DFT results

- LiLaVO4 (P4/nmm), no spin: PBE energy relative to the solution obtained from ferromagnetic initial spins 57.83 meV per V atom
- SnReS4 (Imma): PBE V/N 23.1 Å³/atom
- WSiC2 (P3m1), +0.5% biaxial strain in the (0001) plane: PBEsol (remark: doubtful: the average over energy may be far from the value at the Fermi level itself, and can even change the other way) density of states within about 0.2 eV of the Fermi energy 0.344 states/eV per atom
- Tl2Y2S3O (Pm), on the lattice of K2Y2S3O: PBE hole effective mass (harmonic mean over directions) 0.448 m_e
- Ba2TaRuO6 (P4/mmm): rSCAN density of states within about 0.2 eV of the Fermi energy 0.204 states/eV per atom, spin polarisation near the Fermi level -74.60 %, highest spin magnetic moment among all atomic sites 0.835 Bohr magnetons
- Sn3Si7 (R3m), -0.8% biaxial strain in the (0001) plane: r2SCAN+rVV10 V/N 23.8 Å³/atom
- hcp La (P6_3/mmc), -1.2% uniaxial strain along [11-20]: r2SCAN+D3(BJ) calculated E_gap 0.00 eV [lab value: unstrained La (fcc, Fm-3m): band gap = 0 eV (a metal, no gap)]
- Mo3ReSe8 (Pmm2): GFN1-xTB (tight binding) (remark: doubtful: it relaxed to a cell whose proportions differ from the given one's by over 8%) density of states within about 0.4 eV of the Fermi energy 0.274 states/eV per atom, isotropic shear modulus μ (Hill approximation) 17.06 GPa, aggregate Young's modulus Y (VRH) 45.03 GPa, Hill-averaged Poisson ratio 0.320
- BaTiO3 (Amm2), +1.2% biaxial strain in the (001) plane: PBEsol a 4.008 Å, b 5.752 Å, c lattice constant 5.674 Å, ρ_calc 5.919 g/cm^3, average nearest-neighbor distance 2.071 Å, minimum first-shell coordination distance d_min of O 1.863 Å [lab value: BaTiO3 (Amm2): a = 3.984, b = 5.674, c = 5.692 Å (diffraction, on the paper's own axes); unstrained BaTiO3 (phase not stated): density = 6.02 g/cm³ (with 0.45 wt% Fe2O3)]
- Cu6Al5 (C2/c), +2% biaxial strain in the (001) plane: PET-OMAD-S (machine-learned potential) V/N 14.4 Å³/atom
- Co2AgPd (P2/m): PET-OMat-S (machine-learned potential) V/N 13.9 Å³/atom
- Fe2CoNi (P4mm): EAM (force field) lowest Γ-point phonon frequency excluding acoustic modes (imaginary reported as negative) 51.55 1/cm